DFT results

According to r2SCAN+SOC, Pt4Pd3Al in C2/m has a density of states within about 0.4 eV of the Fermi level of 0.900 states/eV per atom.
According to HSEsol, monoclinic ordered In$_{0.6}$Al$_{0.4}$P(010) surface in Cm (film 6.1 angstroms in thickness) has an ionization potential of 5.92 eV.
At the DFT-PBEsol level, a neutral vacant oxygen site (site 1 of 3) in Ruddlesden-Popper SrSm$_{2}$Al$_{2}$O$_{7}$ (48-atom host supercell) shows a mean outward shift of the defect site's first shell of neighbours of 0.323 Å and a largest shift of a host atom of 0.323 Å.
According to hybrid DFT (HSE06), hexagonal ScTe(11-20) surface in P6$_{3}$/mmc (film 4.1 angstroms in thickness) (remark: doubtful: it includes the strain energy of another functional's geometry) has a surface energy of 0.41 J/m².
According to DFT (r2SCAN), a neutral Hf-on-Nb antisite (site 1 of 2) in HfNb2VN4 in P3m1 (32-atom cell) has a density of states within about 0.4 eV of the Fermi level of 0.317 states/eV per atom.
According to DFT-PBEsol, a thin (11-20)-oriented layer of ordered Ba$_{0.5}$Sr$_{0.5}$F (film thickness ~9 Å, plane indexed on the ordered lattice, Ca replacing the outermost Ba atoms) has a mean distance to the nearest neighbour of 2.337 Å, a height between the outermost atoms of 6.567 Å and a distance from a replaced site to the nearest atom of the rest of the film of 2.236 Å.
According to DFT (r2SCAN), tetragonal CaZn$_{2}$GaAl(100) surface in I-4m2 (film 10.1 angstroms in thickness) has a surface energy of 1.07 J/m².
According to DFT (LDA), monoclinic CaWO$_{4}$ in P2/c has a volume of 12.1 Å³ per atom. In experiments on CaWO4 (I41/a), the volume is 13.02 Å³/atom (298 K, diffraction).